Volume: theory against experiment

LiRhAl2 (Fm-3m): measured: 13.35 Å³/atom (diffraction) | calculated: r2SCAN meta-GGA 13.45 Å³/atom; DFT (PBEsol) 13.38 Å³/atom; HSE06 hybrid DFT 13.38 Å³/atom
AlB2-type MnB2 (P6/mmm): measured: 7.93 Å³/atom (diffraction); 7.92 Å³/atom (diffraction) | calculated: PBE0 8.26 Å³/atom; r2SCAN meta-GGA 7.87 Å³/atom; DFT (PBE) 7.65 Å³/atom
C6H10O3 (C2/c): measured: 8.58 Å³/atom (293 K, diffraction) | calculated: r²SCAN+rVV10 7.74 Å³/atom
C11H10O2 (P-1): measured: 9.74 Å³/atom (150 K, diffraction); 9.62 Å³/atom (293 K, diffraction) | calculated: r²SCAN+rVV10 8.78 Å³/atom
GdPd (Cmcm): measured: 22.41 Å³/atom (diffraction) | calculated: DFT (PBE) 23.25 Å³/atom; PBE0 23.2 Å³/atom; r2SCAN meta-GGA 22.85 Å³/atom
KLu(C2O4)2·4H2O (I41/a): measured: 11.01 Å³/atom (293 K, diffraction) | calculated: r²SCAN+rVV10 10.56 Å³/atom
BaNiO2 (Cmcm): measured: 15.58 Å³/atom (diffraction); 15.66 Å³/atom (diffraction) | calculated: DFT-LDA 14.77 Å³/atom; HSE06 hybrid DFT 15.73 Å³/atom; DFT (PBE) 16.09 Å³/atom
VO(SO4)·3H2O (P21/c): measured: 9.90 Å³/atom (diffraction) | calculated: r²SCAN+U+rVV10 9.44 Å³/atom
BaVO2(SeO3)F (Pbca): measured: 15.45 Å³/atom (293 K, diffraction) | calculated: r2SCAN meta-GGA 15.52 Å³/atom
Na3In(PO4)2 (P21/c): measured: 11.91 Å³/atom (293 K, diffraction) | calculated: r2SCAN meta-GGA 11.84 Å³/atom
C16H14K2N6O5 (C2): measured: 11.08 Å³/atom (293 K, diffraction); 11.07 Å³/atom (296 K, diffraction) | calculated: r²SCAN+rVV10 10.32 Å³/atom
RbYP2O7 (P21/c): measured: 15.96 Å³/atom (293 K, diffraction) | calculated: r2SCAN meta-GGA 16.18 Å³/atom
BaMgSi (P4/nmm): measured: 27.88 Å³/atom (diffraction) | calculated: DFT (PBE) 28.4 Å³/atom; DFT (PBEsol) 27.21 Å³/atom; r²SCAN+rVV10 27.97 Å³/atom
KSrBe2(BO3)2F (P63/m): measured: 11.38 Å³/atom (293 K, diffraction) | calculated: r2SCAN meta-GGA 11.43 Å³/atom
TiTe3O8 (Ia-3): measured: 13.71 Å³/atom (296 K, diffraction); 13.73 Å³/atom (diffraction) | calculated: HSE06 hybrid DFT 14.33 Å³/atom; r2SCAN meta-GGA 14.1 Å³/atom; HSE06+D3 13.27 Å³/atom
Ba2GeSb4S10 (P42/mbc): measured: 25.66 Å³/atom (293 K, diffraction) | calculated: r²SCAN+rVV10 25.9 Å³/atom